[GGA-PBE] cotunnite-type SrH2 (Pnma): V/N = 14.9 A^3/atom; vs measured: volume 14.93 Å³/atom (293 K, diffraction)
[r²SCAN] VWN2 (Pbcm): maximum magnetic moment on an individual atom = 1.91 μB, net magnetization = 0.00 T
[TASK] tetragonal YAgOS (#129): computed TASK lowest direct band gap minus fundamental band gap = 0.00 eV
[r2SCAN+D4] orthorhombic Al3O3N (#44): mass density = 3.76 g/cc, decomposition energy ΔEd (compound minus competing phases) = 81 meV/atom; vs measured: Al3O3N (cubic, Fd-3m): density 3.78 g/cm³ (calculated from lattice parameter)